First-principles data

We ran WC on a two-dimensional (2D) nanosheet of TaS2 (remark: doubtful) and found that its DOS near EF (about ±0.4 eV) is 0.606 states/eV per atom.
We ran DFT-PBEsol on S substituting for N in rock-salt ZrN in Fm-3m (1 in 16) and found that its a is 4.589 Å, its mean dopant–neighbour distance over the 6 closest atoms is 2.460 Å and its ΔV/V (per-atom volumes) is 3.013 %.
We ran DFT-PBEsol on a slab model of the (10-10) surface of NiZnSn2 (thickness: approx. 7 Å) and found that its DOS near EF (about ±0.2 eV) is 0.561 states/eV per atom.
When substitutional oxygen on the nitrogen site (4-fold site) in LiGe2N3 in Cmc21, orthorhombic (1-in-18 replacement) is calculated with DFT-r2SCAN, the a is 9.577 Å, the lattice parameter b is 5.530 Å, the length of lattice vector c is 5.076 Å, the mean dopant–neighbour distance over the 2 closest atoms is 1.869 Å and the ΔV/V (per-atom volumes) is 1.266 %.
When the (001) surface of NiS in Fm-3m (14.0 Å film) is calculated with DFT-PBEsol, the average nearest-neighbour interatomic distance is 2.201 Å, the distance between the top and bottom atomic planes of the slab is 12.77 Å and the shortest interatomic distance d_min is 2.147 Å.
When TiSnS4 (110) in Imma, orthorhombic (12.5 Å slab) is calculated with DFT-HSE06, the ionization potential is 6.6 eV.
When Pb4SnSe5 (100) in I4/mmm, tetragonal (6.4 Å slab) is calculated with r2SCAN+rVV10 (remark: doubtful: it includes the strain energy of another functional's geometry), the surface energy per unit area is 0.7 J/m².
When the (010) surface of GaAl4As5 in Imm2 (10.1 Å film) is calculated with HSE06@PBE, the calculated lowest direct band-gap energy E_dir is 2.090 eV.
When the (110) surface of LaO in Fm-3m (7.2 Å film) is calculated with MACE-MPA-0 (machine-learned potential), the surface energy per unit area is 1.2 J/m².
When the (110) face of thortveitite (Sc2Si2O7) in C2/m, monoclinic (5.1 Å slab) is calculated with DFT (LDA), the ionization potential is 7.1 eV.
When a sheet of SbVTeSe3 is calculated with DFT-PBE (remark: doubtful: it includes the strain energy of another functional's geometry), the mixing enthalpy ΔH_mix with respect to SbVSe4 and SbVTe4 in the same 2D structure is -2.712 meV atom⁻¹.
When Co4Ni3Cu5 in Pmm2 is calculated with DFT (LDA), the DOS near EF (about ±0.4 eV) is 1.072 states/eV per atom, the spin polarisation in the vicinity of the Fermi level is -58.30 % and the max. atomic spin moment ms is 1.681 Bohr magnetons.
When zinc-blende Si0.5Ge0.5 (110) in F-43m, cubic (H-capped slab of thickness 5.9 Å) is calculated with DFT-r2SCAN, the excess energy per unit surface area vs. the bulk and free H2 molecules is 0.230 J/m².
We ran DFT-PBEsol on NbMoCo6 in P-6m2 and found that its DOS near EF (about ±0.4 eV) is 0.957 states/eV per atom.
When O substituting for F (next to 3 Sn and 1 Sr) in SrSnF4 in R-3m (1 in 16) is calculated with DFT-PBEsol (remark: doubtful), the substitutional energy is 2.6 eV.
We ran HSE06@PBE on a two-dimensional (2D) nanosheet of Hg3B2O6 in R-3c, rhombohedral (N = 2 layers) and found that its calculated E_gap is 4.6 eV.
We ran DFT-PBEsol on TiRu2Al (110) in P4/mmm, tetragonal (4.3 Å slab) and found that its average nearest-neighbour interatomic distance is 2.517 Å, its distance between the top and bottom atomic planes of the slab is 2.290 Å and its shortest interatomic distance d_min is 2.497 Å.
We ran RPBE on Li3Mg2 (110) in C2/m, monoclinic (9.1 Å slab) and found that its electron work function is 3.1 eV.
As measured, SiO2 (P3121) has a volume of 12.54 Å³/atom (diffraction). When α-quartz SiO2 is calculated with DFT-PBE, the atomic volume is 13 Å³ per atom.
When Sn3GeSi2 (010) in Imm2, orthorhombic (H-capped slab of thickness 8.6 Å) is calculated with DFT-PBE, the ionization potential is 4.3 eV.
We ran PW91 on the (100) surface of In2AlP3 in I-4m2 (6.1 Å film) (remark: doubtful: it includes the strain energy of another functional's geometry) and found that its surface energy per unit area is 0.8 J/m².
When the neutral zinc vacancy (site 3 of 3) in ordered Mg0.5Zn0.5O in P3m1, trigonal (36 atoms/cell) is calculated with DFT-PBE, the avg. 1NN radial relaxation around the defect (+ outward, − inward) is 0.321 Å and the maximum host-atom displacement is 0.327 Å.
When the (10-10) surface of MgAl in R-3m (8.8 Å film) is calculated with DFT-r2SCAN, the DOS near EF (about ±0.2 eV) is 0.398 states/eV per atom.
We ran LDA+SOC on substitutional scandium on the yttrium site in YB2C2 in P4/mbm, tetragonal (1-in-8 replacement) and found that its substitutional energy is 0.5 eV.